{"compound": "Ag3GaMg4", "space_group": "P4/mmm, No. 123", "method": "r2SCAN meta-GGA", "theoretical bandgap energy [eV]": 0.0}
{"compound": "Al2Pd3Sc", "space_group": "P4/mmm, No. 123", "method": "r2SCAN meta-GGA", "absorptive part of the interband relative permittivity at 3 eV": 7.6, "absorptive part of the interband relative permittivity at 5 eV": 8.2}
{"compound": "CuPd3", "space_group": "Imm2, No. 44", "method": "r2SCAN meta-GGA", "lightness (L*)": 84, "color coordinate a*": -1, "color parameter b*": 3, "CIELAB chroma": 3}
{"compound": "Ba3MgO9Pt2", "space_group": "P-3m1, No. 164", "method": "r2SCAN meta-GGA", "electric field gradient V_zz at Mg [×10²¹ V/m²]": 0.06, "Mg-site field-gradient asymmetry parameter": 0.00, "Mg NQCC (absolute value) [MHz]": 0.285, "highest ν_NQR(Mg) [MHz]": 0.085}
{"compound": "Ag4GeTe4", "space_group": "Cmcm, No. 63", "method": "r2SCAN+rVV10", "4d-projected electron count per Ag site in the occupied bands": 9.9, "occupied Ag 4d band center relative to the Fermi level [eV]": -4.42, "4s-projected electron count per Ge site in the occupied bands": 1.5, "occupied Ge 4s band center relative to the Fermi level [eV]": -9.75, "4p-projected electron count per Ge site in the occupied bands": 2.4, "5s-projected electron count per Te site in the occupied bands": 1.8}
{"compound": "GeMnNi14", "space_group": "P4/mmm, No. 123", "method": "r2SCAN meta-GGA", "avg. Bader vol. (Mn) [Å³]": 10.0, "avg. Bader vol. (Ni) [Å³]": 10.8, "avg. Bader vol. (Ge) [Å³]": 12.5}
{"compound": "AgCa4Rh2", "space_group": "I4/mmm, No. 139", "method": "r2SCAN meta-GGA", "lightness (L*)": 79, "color coordinate a*": 0.00, "color parameter b*": 8, "CIELAB chroma": 8}
{"compound": "Fe3S8Ta2", "space_group": "Pbam, No. 55", "method": "r2SCAN meta-GGA", "d(log moment)/d(log volume)": 0.41, "modulus of hydrostatic compression [GPa]": 26.5}
{"compound": "GeIr3Mg2", "space_group": "R-3m, No. 166", "method": "r2SCAN meta-GGA", "Ge NQCC (absolute value) [MHz]": 51.2, "highest ν_NQR(Ge) [MHz]": 8.53}
{"compound": "EuNi12B6", "space_group": "R-3m", "method": "r2SCAN meta-GGA", "volume per atom [Å³ per atom]": 10, "observed": "volume 10.27 Å³/atom (diffraction)"}
{"compound": "Na2O4U", "space_group": "Pbam, No. 55", "method": "r2SCAN meta-GGA", "electron effective mass m_e* along the c direction [m_0]": 5.6, "effective mass of electrons along the crystallographic a axis [m_0]": 27}
{"compound": "CaCoZn3", "space_group": "Cmcm, No. 63", "method": "r2SCAN meta-GGA", "volume per atom [Å³ per atom]": 17}